Calculated properties

Compound  Symmetry  System  Theory  Volume [Å^3/atom]  expt.
Hf2CaPbO6  #123  -  DFT-PBE  14.1  -
Pd3Pt4CoSi8  #6  +2.4% uniaxial deformation along [100]  PET-OMat-S (machine-learned potential)  14.9  -
Sb2B3N5  #160  at 2.5 GPa  MACE-MPA-0 (machine-learned potential)  10.1  -
Cd2EuAs2  #164  -  PET-OMat-S (machine-learned potential)  25.6  -
TaWSi4  #51  -  DFT (LDA)  14.0  -
Hf2BiKO6  #38  at 5 GPa  DFT-r2SCAN  13.6  -
V2HfGeO8  #115  -  DFT-PBEsol  9.7  -
ZnO  #131  -  AM05  12.0  ZnO (P63mc): volume 11.90 Å³/atom (293 K, diffraction)
Na3Ag2F5  I4/mmm  -  SevenNet-l3i5 (machine-learned potential)  14.3  -
CuSiC  #216  -  DFT (LDA)  11.5  -
WN  F-43m  -  PET-OMat-S (machine-learned potential)  12.6  WN (P-6m2): volume 10.23 Å³/atom (diffraction)
LiC  #71  +2% isotropic strain within the (010) plane  PET-OMat-S (machine-learned potential)  12.2  unstrained LiC (Immm): volume 11.99 Å³/atom (diffraction)
AlGa4As3Sb2  #8  -1.6% isotropic strain within the (001) plane  SevenNet-l3i5 (machine-learned potential)  25.6  -
MgCd3Se3Te  #156  -  DFT-r2SCAN  30.0  -
B1 LaTe  -  -  WC  33.1  volume 33.32 Å³/atom (diffraction)
LuScSi2O7  C2  at 8 GPa  PET-OMAD-S (machine-learned potential)  11.4  -
CrTiC2  #166  -0.8% isotropic strain within the (11-20) plane  SevenNet-l3i5 (machine-learned potential)  9.2  -
GeSi7  #160  -0.8% isotropic strain within the (0001) plane  PET-OMat-S (machine-learned potential)  20.5  -
ZnCdO2  #123  -  r²SCAN+rVV10  11.9  -
MoWSe6  #51  at 2 GPa  PBE+D3(BJ)  30.0  -
TaNi3Cu3Ga  Pmmm  -  AM05  12.0  -
Ge3Si3N8  Pm  +0.75% biaxial strain in the (001) plane  DFT-PBEsol  11.5  -
Ag8Cu7Al  P3m1  -0.75% uniaxial strain along [11-20]  PET-OMat-S (machine-learned potential)  15.1  -
wurtzite ZnTe  #186  -  DFT-PBEsol  28.0  volume 27.59 Å³/atom (diffraction)
AlNi2W  #225  at 8 GPa  DFT-PBEsol  12.1  -
Mo2Ti2ZrN5  #12  -  PET-OMat-S (machine-learned potential)  10.4  -
SnCsClI2  #123  at 1 GPa  DFT-PBEsol  40.2  -
Sc2YN3  #12  -  SevenNet-l3i5 (machine-learned potential)  12.6  -
Zn4SeS3  #215  at 15 GPa  DFT-PBEsol  17.3  -
CuHf  #221  -  DFT-PBEsol  16.4  -
Ni4PtFe5  #123  -  PET-OMat-S (machine-learned potential)  11.8  -
TaSi5Ge6  #115  at 2 GPa  GFN1-xTB (tight binding)  22.3  -